We ran r2SCAN+D3(BJ) on C12H24N2S2 [P-1] (P = 3 GPa) and found that its average volume per atom is 7.5 Å^3/atom.
We ran PET-OMAD-S (machine-learned potential) on LaAuGa6 [P4/mmm] (biaxially strained by -1.5% in the (001) plane) and found that its average volume per atom is 19.2 Å^3/atom.
When ordered Mg0.25Cd0.25Zn0.5O [R3m] (uniaxially strained by -2% along [0001]) is calculated with MACE-MPA-0 (machine-learned potential), the average volume per atom is 13.3 Å^3/atom.
When KMg2Zn2Bi3 [R-3m] is calculated with DFT-PBEsol, the average volume per atom is 29.7 Å^3/atom.
We ran DFT (r2SCAN) on Ti2Al3Pt3 [R-3m] and found that its average volume per atom is 15.2 Å^3/atom.
When Sr2Mn4Si3Ge [Amm2] (at 6 GPa) is calculated with DFT-PBEsol, the average volume per atom is 16.2 Å^3/atom.
When SnY4S7 [P-3m1] (P = 1.5 GPa) is calculated with r2SCAN+rVV10, the average volume per atom is 24.3 Å^3/atom.
When CSe2 [P63/mmc] is calculated with DFT (LDA) (remark: doubtful: it relaxed to a cell whose proportions differ from the given one's by over 8%), the average volume per atom is 15.9 Å^3/atom.
When TiVSi [P4/nmm] is calculated with MACE-MPA-0 (machine-learned potential), the average volume per atom is 14.3 Å^3/atom.
When In5N3As2 [R3m] is calculated with DFT (r2SCAN), the average volume per atom is 20.1 Å^3/atom.
When Fe6Co [R-3m] (P = 4.5 GPa) is calculated with DFT (r2SCAN), the average volume per atom is 11.3 Å^3/atom.
When V8Ge [I4/mmm] is calculated with r2SCAN+rVV10, the average volume per atom is 13.3 Å^3/atom.
When CCl3F3Si (C2/m) at ambient pressure is measured, the volume is 21.24 Å³/atom (diffraction). When CCl3F3Si [C2/m] (P = 6 GPa) is calculated with BEEF-vdW, the average volume per atom is 17.0 Å^3/atom.
We ran PET-OMat-S+D3(BJ) (machine-learned potential) on ordered CdSe0.125Te0.875 [Pmm2] and found that its average volume per atom is 33.9 Å^3/atom.
We ran DFT (r2SCAN) on ordered RhAl1.5In1.5 [Pmc21] and found that its average volume per atom is 18.3 Å^3/atom.
We ran DFT-PBEsol on TaNi6Ge [P4/mmm] and found that its average volume per atom is 11.4 Å^3/atom.